| Formula | Symmetry | System | Functional | Remark | Result | expt. |
|---|---|---|---|---|---|---|
| SrAuAs (strontium gold arsenide) | P$\bar{6}$m2 | Zn incorporated on the Au sublattice (site 2 of 2), 1-in-12 replacement | r²SCAN+SOC | - | density of states within about 0.4 eV of the Fermi energy 0.189 states/eV per atom | - |
| NbAuAl$_2$ intermetallic | P4/mmm | - | GGA-PBEsol | - | density of states within about 0.4 eV of the Fermi energy 0.392 states/eV per atom | - |
| NbWCo$_6$ intermetallic | Pmm2 | - | MACE-MPA-0 (machine-learned potential) | - | V/N 12.0 Å^3/atom | - |
| Sr$_5$AgZn$_4$ intermetallic | P4/mmm | (101) facet, 7.5 Å thick | GGA-PBEsol | - | density of states within about 0.2 eV of the Fermi energy 0.838 states/eV per atom | - |
| RhAg$_2$Zn$_5$ intermetallic | I4/mmm | - | LDA | - | density of states within about 0.2 eV of the Fermi energy 0.298 states/eV per atom | - |
| NaCdSbS$_3$ | C2/c | (110) facet, 8.5 Å thick | HSE | - | electron affinity 3.95 eV | - |
| Ag$_3$Zn$_4$Al$_4$ intermetallic | P$\bar{1}$ | (100) facet, 4.7 Å thick | vdW-DF-cx | doubtful: it includes the strain energy of another functional's geometry | surface energy 1.40 J/m² | - |
| AgS$_2$ (silver sulfide) | Pa$\bar{3}$ | neutral Ag vacancy defect, 24 atoms per supercell | r²SCAN | - | mean outward relaxation of the nearest neighbours around the defect 0.086 Å; maximum displacement of a host atom from its unrelaxed position 0.115 Å | - |
| In3Al2P5 | Cm | (010) surface, 6.1 Å film | GGA-PBEsol | - | electron affinity 4.86 eV | - |
| ScSb (scandium antimonide) | P6$_3$/mmc | (11$\bar{2}$0) facet, 8.2 Å thick | r²SCAN | - | ionisation energy 4.49 eV | - |
| Ni$_4$S (nickel sulfide) | P$\bar{4}$2$_1$c | (001) facet, 7.5 Å thick | r²SCAN | - | density of states within about 0.2 eV of the Fermi energy 1.256 states/eV per atom | - |
| ordered ScHf$_{1.5}$Zr$_{1.5}$N$_4$ | Fmmm | - | N12 | - | V/N 11.3 Å^3/atom | - |
| BaRu$_2$O$_6$ (barium ruthenium oxide) | Pbam | (100) facet, 12.0 Å thick | SCAN+rVV10 | - | workfunction 4.78 eV | - |
| Sc$_3$Rh$_4$Ga intermetallic | R$\bar{3}$m | Cu incorporated on the Rh sublattice (8-fold site), 1-in-16 replacement | GGA-PBEsol | - | density of states within about 0.4 eV of the Fermi energy 0.412 states/eV per atom | - |
| Ba$_2$ZnSb$_2$ (barium zinc antimonide) | Cmc2$_1$ | - | GGA-PBEsol | - | V/N 35.0 Å^3/atom | Ba2ZnSb2 (Ibam): volume = 35.37 Å³/atom (200 K, diffraction) |
| HfCo$_2$ intermetallic | Fd$\bar{3}$m | Mo incorporated on the Co sublattice, 1-in-16 replacement | r²SCAN | - | density of states within about 0.4 eV of the Fermi energy 1.172 states/eV per atom | - |
| Ti$_3$Pt$_5$ intermetallic | P4/mmm | (110) facet, 9.3 Å thick | r²SCAN | - | mean nearest-neighbor separation 2.599 Å; distance between the top and bottom atomic planes of the slab 7.000 Å; shortest interatomic distance 2.547 Å | - |
| LaYPd$_2$ intermetallic | P4/mmm | neutral interstitial H, 32-atom cell, chemical potentials of the pure elements | HSE | doubtful: it includes the strain energy of another functional's geometry | formation energy E$_f$ -0.37 eV | - |
| LiAuS$_2$ (lithium gold sulfide) | C2/m | (100) facet, 16.8 Å thick | BLYP | - | electron affinity 5.22 eV | - |
| MnFe2Co3Ni6 | P2/m | - | optB88-vdW | - | density of states within about 0.4 eV of the Fermi energy 1.062 states/eV per atom; spin polarization ratio near the Fermi energy -9.16 %; highest spin moment of any atom 2.681 Bohr magnetons | - |
| WCo2Al | P4/mmm | (110) surface, 5.7 Å film | r²SCAN+rVV10 | - | density of states within about 0.2 eV of the Fermi energy 0.850 states/eV per atom | - |
| ordered Zr$_{0.5}$Ti$_{0.5}$PtSi | R3m | (11$\bar{2}$0) facet, 6.3 Å thick | HSE | doubtful: it includes the strain energy of another functional's geometry | surface energy 2.26 J/m² | - |
| Pd$_4$AuZn$_5$ intermetallic | P4/mmm | - | GGA-PBEsol | - | K$_0$ 160 GPa | - |
| MnCo$_3$ intermetallic | P$\bar{6}$m2 | neutral Co-on-Mn antisite, 36 atoms per supercell | r²SCAN | - | density of states within about 0.4 eV of the Fermi energy 0.922 states/eV per atom; spin polarization ratio near the Fermi energy -67.65 %; M$_{tot}$ per cell 77.35 Bohr magnetons; highest spin moment of any atom 3.545 Bohr magnetons | - |